First-principles data

## CoPt2Ni3Si6 (space group P4mm), -0.5% uniaxial strain along [110]
DFT (PBEsol) results
volume per atom: 12.4 Å³ per atom

## rhombohedral Nb₄W₂CoCu (space group R3̄m)
DFT (r2SCAN) results
volume per atom: 16.0 Å³ per atom

## Hf2Ti2BiSb (space group I4mm)
N12 results
volume per atom: 20.0 Å³ per atom

## CaMgAg2Au3 (space group C2)
HSE12s results
volume per atom: 20.0 Å³ per atom

## tetragonal MgAg₂SiTe₄ (space group I4̄2m), -1.5% uniaxial strain parallel to [110]
N12 results
volume per atom: 30.5 Å³ per atom

## trigonal Cu₅Al₃ (space group P3m1)
EAM (force field) results
volume per atom: 13.8 Å³ per atom

## HgI (space group Pm-3m), at 0.5 GPa
r2SCAN+D3(BJ) results
volume per atom: 29.9 Å³ per atom
observed: HgI (I4/mmm) at ambient pressure: volume 35.39 Å³/atom (diffraction)

## tetragonal Cs₂RuCl₅Br (space group I4mm)
PET-OMat-S (machine-learned potential) results
volume per atom: 33.3 Å³ per atom

## tetragonal TaFe₆Al (space group P4/mmm)
DFT (PBEsol) results
volume per atom: 12.0 Å³ per atom

## CuAl3As2S2 (space group P-4m2)
DFT-LDA results
volume per atom: 19.9 Å³ per atom

## monoclinic MgHg₂S₃ (space group Cc), +1.2% uniaxial strain parallel to [010]
MACE-MPA-0 (machine-learned potential) results
volume per atom: 25.8 Å³ per atom

## triclinic C₈H₁₂S₄ (space group P1̄)
r2SCAN+D3(BJ) results
volume per atom: 11.0 Å³ per atom